compound, space group, system, method, remark, theoretical energy band gap [eV], experiment
AgAlTe2, I-42d, -, HSE06@PBE, -, 2.1, band gap = 2.35 eV
TiTaC, R3m, -, DFT-PBE, -, 0.0, -
3R-MoSSe, R3m, "sheet, 1 layer", r2SCAN+rVV10, -, 1.8, "MoSSe (P3m1): optical gap = 1.78 eV (film, 1 layer, 0 K, photoluminescence of the neutral exciton)"
CdMgZn3O5, Cm, -, DFT-PBE, -, 0.8, -
Si5CGe4, R3m, "(11-20) surface plane, slab thickness = 7.5 Å", DFT-PBEsol, -, 0.0, -
GaAlNP, P3m1, "(11-20) surface plane, slab thickness = 7.0 Å", DFT (LDA), -, 1.4, -
Hg2As3I, C2/c, "(0 0 1) surface plane, slab thickness = 12.5 Å", hybrid DFT (HSE06), -, 0.0, -
ordered Zr0.5Ti0.5O2, I-4m2, "(1 0 0) surface plane, slab thickness = 9.7 Å", DFT-PBE, -, 2.3, "bulk Zr0.5Ti0.5O2 (alloy, Pbcn): band gap = 3.65 eV (diffuse reflectance at room temperature)"
ordered Mg0.5Zn0.5Te, R3m, "(11-20) surface plane, slab thickness = 8.8 Å", HSEsol, -, 2.9, -
TaNbAsP, Imm2, "(010) surface, 3.4 Å film", rev-vdW-DF2, doubtful: the gap is so narrow that the bands may be crossed or inverted, 0.1, -
Na4Li2MnCl8, I4/mmm, -, hybrid DFT (HSE06), -, 5.3, -
CaCuP, P6_3/mmc, "(11-20) surface plane, slab thickness = 8.0 Å", DFT-PBE, -, 0.8, "CaCuP (hexagonal, planar Cu-P sheets, P63/mmc): band gap = 0.9 eV (film, optical transmission and reflection)"